Computed values

Compound, Space group, Case, Theory, Remark, Result, experimental value
orthorhombic Sc3Ga, Immm, -, hybrid DFT (HSE06), -, N(E) within ~0.2 eV of E_F 0.614 states/eV per atom; mean carrier speed at the Fermi energy 3.934 10⁵ m/s, -
tetragonal Ti7Sb, I4/mmm, -, DFT (r2SCAN), -, N(E) within ~0.2 eV of E_F 1.136 states/eV per atom, -
orthorhombic PtNi, Pmmn, -, optPBE-vdW, -, N(E) within ~0.2 eV of E_F 1.571 states/eV per atom; spin polarization near the Fermi level -62.66 %; largest atomic spin magnetic moment 0.751 Bohr magnetons; magneto-crystalline anisotropy energy per atom (positive values indicate an easy axis) 0.633 meV/atom; magnetocrystalline anisotropy energy density (positive for an easy axis) 7.410 MJ/m³; μ_orb of the most magnetic element 0.029 Bohr magnetons, "Ni0.5Pt0.5 (alloy, Fm-3m): ordered moment 0.28 μB (for Ni, magnetic diffuse neutron scattering)"
rhombohedral RuPdGe2Si2, R-3m, -, r2SCAN-L, -, N(E) within ~0.2 eV of E_F 0.423 states/eV per atom, -
Nb2CSb MAX phase, P63/mmc, -, DFT (r2SCAN), -, N(E) within ~0.2 eV of E_F 0.511 states/eV per atom; Hill shear modulus 81.96 GPa; Hill-averaged Young's modulus 213.2 GPa; C11 253.6 GPa; C12 114.4 GPa; C13 148.1 GPa, -
Hf4C2AsS, P-6m2, -, DFT (PBEsol), -, N(E) within ~0.2 eV of E_F 0.331 states/eV per atom, -
tetragonal Fe2Ir4GaAl, P4/mmm, -, r2SCAN+rVV10, -, N(E) within ~0.2 eV of E_F 0.577 states/eV per atom; spin polarization near the Fermi level -66.84 %; Hill shear modulus 93.14 GPa; Hill-averaged Young's modulus 249.3 GPa; C11 421.4 GPa; C12 131.5 GPa, -
orthorhombic InGa3PSb3, Pmm2, -, DFT (PBEsol), -, N(E) within ~0.2 eV of E_F 0.036 states/eV per atom, -
Ta2Ni2Al, P4/mbm, -, DFT (LDA), -, N(E) within ~0.2 eV of E_F 0.607 states/eV per atom, -
rhombohedral Ca2CoPt3, R-3m, -, PBEsol+SOC, not the ground state, N(E) within ~0.2 eV of E_F 0.920 states/eV per atom; largest atomic spin magnetic moment 1.513 Bohr magnetons; max. abs. orbital moment on a single atom 0.214 Bohr magnetons, -
K2ZrTaS6, Fm-3m, -, hybrid DFT (HSE06), -, N(E) within ~0.2 eV of E_F 0.321 states/eV per atom; Hill shear modulus 40.95 GPa; Hill-averaged Young's modulus 104.7 GPa; C11 175.2 GPa; C12 30.46 GPa; C44 27.43 GPa, -
cubic manganese aluminum, Pm-3m, under uniaxial strain of +1.5% in the [111] direction, DFT (LDA), -, N(E) within ~0.2 eV of E_F 1.114 states/eV per atom; mean carrier speed at the Fermi energy 2.639 10⁵ m/s; spin polarization near the Fermi level -82.22 %; largest atomic spin magnetic moment 1.732 Bohr magnetons; E(ε) − E(0) 2.316 meV/atom; longitudinal stress in uniaxial tension (+) or compression (−) 4.166 GPa, "unstrained MnAl (τ, P4/mmm): ordered moment 1.94 μB (for Mn)"